formula	space group	system	method	remark	result	experiment
triclinic Sn2H7N3O2	P-1, No. 2	-	TASK	-	electron effective mass 1.51 m₀	-
trigonal titanium niobium carbide (Ti5NbC3)	P31m, No. 157	-	r2SCAN+D3(BJ)+SOC	-	average volume per atom 13 Å^3/atom	-
YNi3B2	P6/mmm	-	r²SCAN	-	elastic constant C33 298.2 GPa; elastic constant C44 122.7 GPa; polycrystalline Poisson's ratio ν (Hill average) 0.293; isotropic aggregate VP 6.758 km/s; transverse sound velocity vt of the polycrystalline aggregate 3.659 km/s; θD from elastic constants 546.0 K	-
monoclinic C4Br2F6Te	C2/c, No. 15	under 6 GPa	vdW-DF2	-	direction-averaged hole mass mh (harmonic mean) 1.474 m₀	-
monoclinic Zn6Te5Se	C2/m, No. 12	-	r2SCAN+SOC	-	average volume per atom 23 Å^3/atom	-
cubic Mn3Sn intermetallic	Pm-3m, No. 221	-	r²SCAN	not the ground state	magnetic moment per atom 2.8 Bohr magnetons per atom	-
tetragonal Ti4N2O5	I4cm, No. 108	-	WC	-	electron effective mass 1.04 m₀	-
C16H22Br6F2N2Sn	P-1	-	rVV10	-	bulk modulus B 13 GPa	-
hexagonal V2CSb	P6_3/mmc, No. 194	(0001) biaxial strain, ε∥ = +4.5%, ε⊥ = 0	r2SCAN+D3(BJ)-ATM	-	DOS near EF (about ±0.2 eV) 0.918 states/eV per atom; E_strained − E_unstrained 62.14 meV per atom; average in-plane normal stress (+ tensile, − compressive) 15.13 GPa	-
tetragonal Sc2VPO8	I-4m2, No. 119	under 3 GPa	PBEsol+U	-	direction-averaged hole mass mh (harmonic mean) 4.880 m₀	-
trigonal GeSi9C2	P3m1, No. 156	-	LDA	doubtful: it includes the strain energy of another functional's geometry	formation energy 0.6 eV/atom	-
tetragonal Ca2SiO4	I4/mmm, No. 139	under 16 GPa	rigid-ion Morse (force field)	-	Hill-averaged shear modulus GH 93.75 GPa; E_Hill 250.6 GPa; elastic constant C11 348.0 GPa; elastic constant C12 209.6 GPa; elastic constant C13 200.1 GPa; elastic constant C33 381.3 GPa	Ca2SiO4 (phase not stated) at ambient pressure: Young's modulus = 140 GPa
monoclinic Cu3AgZn2Si2Te8	C2, No. 5	ε_biax = -0.5% in the (010) plane	HSE06	-	calculated lowest direct bandgap 1.029 eV; median energy of optical transitions 4.472 eV	-
HgSe	P63/mmc	-	vdW-DF3-opt1	-	average volume per atom 28 Å^3/atom	HgSe (F-43m): volume = 28.07 Å³/atom (diffraction)
SrCoAl2	P21/m	-	r²SCAN	-	θD from elastic constants 376.1 K	-
Ta4Nb7	P-1	-0.5% biaxial strain in the (001) plane	r²SCAN	-	unit cell dimension a 2.854 Å; length of lattice vector b 7.154 Å; lattice constant c 9.837 Å; volumetric mass density 11.54 g/cc; average nearest-neighbour interatomic distance 2.833 Å; shortest Nb–neighbor distance in the first coordination shell 2.816 Å	-